HSE06 run on hexagonal CdTe finished: lattice constant a = 4.637 Å, lattice constant c = 7.597 Å, density = 5.634 g/cm³, mean distance to the nearest neighbour = 2.842 Å, shortest distance from Te to its first shell of neighbours = 2.842 Å, longest distance from Te to its first shell of neighbours = 2.846 Å [experiment: a = 4.57, c = 7.47 Å (wurtzite, 298 K), density 5.9 g/cm³ (wurtzite, 300 K)]
r2SCAN run on CaPd7 (Fm-3m) finished: lattice constant a = 7.963 Å, density = 10.33 g/cm³, mean distance to the nearest neighbour = 2.815 Å
r2SCAN run on monoclinic LaLu3N2Se2F2 (Cm), biaxial ε∥ = +1%, (010) plane finished: lattice constant a = 13.39 Å, lattice constant b = 3.785 Å, lattice constant c = 9.648 Å, density = 7.688 g/cm³, mean distance to the nearest neighbour = 2.380 Å, shortest distance from N to its first shell of neighbours = 2.172 Å
r2SCAN+rVV10 run on monoclinic ZrSn2Se6 (C2/m) finished: lattice constant a = 14.04 Å, lattice constant b = 3.808 Å, lattice constant c = 9.226 Å, density = 5.611 g/cm³, mean distance to the nearest neighbour = 2.697 Å, β of the conventional cell = 105.7 °
HSE06 run on CaMgS2 (P4/mmm), +3.6% biaxial strain in the (001) plane finished: lattice constant a = 4.013 Å, lattice constant c = 5.393 Å, density = 2.458 g/cm³, mean distance to the nearest neighbour = 2.696 Å, shortest distance from S to its first shell of neighbours = 2.696 Å, longest distance from S to its first shell of neighbours = 2.837 Å
r2SCAN run on tetragonal ordered Sn0.125Si0.875 (I-42m), at 1 gigapascals finished: lattice constant a = 5.556 Å, lattice constant c = 11.09 Å, density = 3.058 g/cm³, mean distance to the nearest neighbour = 2.373 Å, shortest distance from Sn to its first shell of neighbours = 2.551 Å, longest distance from Sn to its first shell of neighbours = 2.551 Å
PBEsol run on TiSe (P63/mmc), +0.5% uniaxial strain along [0001] finished: lattice constant a = 3.352 Å, lattice constant c = 6.794 Å, density = 6.372 g/cm³, mean distance to the nearest neighbour = 2.575 Å, shortest distance from Se to its first shell of neighbours = 2.575 Å, longest distance from Se to its first shell of neighbours = 2.575 Å [experiment: unstrained TiSe (NiAs type (B8), P63/mmc): a = 3.56, c = 6.22 Å]
PBEsol run on tetragonal Li2O (P42/mnm) finished: lattice constant a = 4.288 Å, lattice constant c = 3.065 Å, density = 1.760 g/cm³, mean distance to the nearest neighbour = 1.890 Å [experiment: Li2O (Fm-3m): density 2.01 g/cm³ (288 to 293 K)]
r2SCAN+D3(BJ) run on triclinic C5H3ClN2O2 (P1), at 4 gigapascals finished: lattice constant a = 3.406 Å, lattice constant b = 5.564 Å, lattice constant c = 6.739 Å, density = 2.123 g/cm³, mean distance to the nearest neighbour = 1.223 Å, shortest distance from H to its first shell of neighbours = 1.077 Å [experiment: C5H3ClN2O2 (P1): a = 3.76, b = 5.864, c = 7.019 Å (single crystal, 100 K, single-crystal X-ray diffraction, on the paper's own axes)]
r2SCAN run on orthorhombic Nb5Cr (Cmmm), at 10 gigapascals finished: lattice constant a = 4.619 Å, lattice constant b = 13.15 Å, lattice constant c = 3.186 Å, density = 8.862 g/cm³, mean distance to the nearest neighbour = 2.651 Å, shortest distance from Cr to its first shell of neighbours = 2.605 Å
r2SCAN run on orthorhombic PdNi2AgIn2 (Cmmm) finished: lattice constant a = 5.482 Å, lattice constant b = 9.040 Å, lattice constant c = 4.310 Å, density = 8.727 g/cm³, mean distance to the nearest neighbour = 2.623 Å
r2SCAN run on Cu2SiO4 (I-42d), +1.6% biaxial strain in the (001) plane finished: lattice constant a = 7.151 Å, density = 4.643 g/cm³, mean distance to the nearest neighbour = 1.721 Å, shortest distance from Si to its first shell of neighbours = 1.629 Å, longest distance from Si to its first shell of neighbours = 1.629 Å, strain normal to the (001) plane = -3.552 %
HSE06 run on wurtzite InP (P63mc) finished: lattice constant a = 4.167 Å, lattice constant c = 6.834 Å, density = 4.712 g/cm³, mean distance to the nearest neighbour = 2.553 Å, shortest distance from In to its first shell of neighbours = 2.553 Å, longest distance from In to its first shell of neighbours = 2.561 Å [experiment: InP (P63mc): a = 4.142, c = 6.801 Å (nanostructure, X-ray diffraction); InP (cubic, F-43m): density 4.79 g/cm³]
r2SCAN run on SiC (Imm2), +3% biaxial strain in the (001) plane finished: lattice constant a = 3.160 Å, lattice constant b = 5.805 Å, lattice constant c = 5.155 Å, density = 2.816 g/cm³, mean distance to the nearest neighbour = 1.790 Å, shortest distance from Si to its first shell of neighbours = 1.921 Å [experiment: unstrained SiC (6H, P63mc): density 3.21 g/cm³]
r2SCAN run on rhombohedral CuAlTe2 (R3m), +4.5% uniaxial deformation along [1-100] finished: lattice constant a = 4.410 Å, lattice constant c = 20.65 Å, density = 5.119 g/cm³, mean distance to the nearest neighbour = 2.581 Å, shortest distance from Cu to its first shell of neighbours = 2.563 Å, longest distance from Cu to its first shell of neighbours = 2.683 Å [experiment: unstrained CuAlTe2 (chalcopyrite, I-42d): density 5.5 g/cm³]
r2SCAN run on kesterite Cu2ZnSnSe4, -2% uniaxial deformation along [001] finished: lattice constant a = 5.743 Å, lattice constant c = 11.16 Å, density = 5.660 g/cm³, mean distance to the nearest neighbour = 2.437 Å, shortest distance from Se to its first shell of neighbours = 2.408 Å, longest distance from Se to its first shell of neighbours = 2.581 Å [experiment: unstrained Cu2ZnSnSe4 (I-4): a = 5.696, c = 11.385 Å (powder, XRD); unstrained Cu2ZnSnSe4 (tetragonal, I-4): density 5.689 g/cm³]
r2SCAN run on rhombohedral ordered ZnS0.5Se0.5 (R3m), biaxial ε∥ = +2%, (0001) plane finished: lattice constant a = 3.985 Å, lattice constant c = 18.93 Å, density = 4.628 g/cm³, mean distance to the nearest neighbour = 2.379 Å, shortest distance from S to its first shell of neighbours = 2.334 Å, longest distance from S to its first shell of neighbours = 2.400 Å
HSE06 run on AgCuGa2O4 (P-6m2), at 1.5 GPa finished: lattice constant a = 2.978 Å, lattice constant c = 11.88 Å, density = 6.825 g/cm³, mean distance to the nearest neighbour = 1.949 Å, shortest distance from O to its first shell of neighbours = 1.849 Å, longest distance from O to its first shell of neighbours = 2.090 Å
r2SCAN run on orthorhombic Sc5AlN6 (Cmmm) finished: lattice constant a = 4.455 Å, lattice constant b = 13.24 Å, lattice constant c = 4.453 Å, density = 4.246 g/cm³, mean distance to the nearest neighbour = 2.165 Å
r2SCAN run on Sc4HfRu (P4/mmm) finished: lattice constant a = 3.235 Å, lattice constant c = 12.56 Å, density = 5.801 g/cm³, mean distance to the nearest neighbour = 2.945 Å
r2SCAN run on trigonal BaCa2P2 (P-3m1) finished: lattice constant a = 4.772 Å, lattice constant c = 7.852 Å, density = 2.997 g/cm³, mean distance to the nearest neighbour = 2.982 Å
r2SCAN+D3(BJ) run on H2SO4 (C2/c) (remark: doubtful) finished: lattice constant a = 8.158 Å, lattice constant b = 4.582 Å, lattice constant c = 8.507 Å, shortest distance from O to its first shell of neighbours = 0.995 Å [experiment: a = 8.181, b = 4.696, c = 8.563 Å (113 K, diffraction, on the paper's own axes)]
r2SCAN run on rhombohedral Ta2W4Mo (R-3m), +0.8% uniaxial deformation along [0001] finished: lattice constant a = 4.495 Å, lattice constant c = 19.69 Å, density = 17.25 g/cm³, mean distance to the nearest neighbour = 2.732 Å, shortest distance from Mo to its first shell of neighbours = 2.755 Å, longest distance from Mo to its first shell of neighbours = 2.781 Å
PBEsol run on monoclinic SnGe2Te3 (Cm) finished: lattice constant a = 7.395 Å, lattice constant b = 12.81 Å, lattice constant c = 4.282 Å, density = 6.411 g/cm³, mean distance to the nearest neighbour = 2.856 Å, mean distance from Ge to its 6 nearest neighbours = 3.011 Å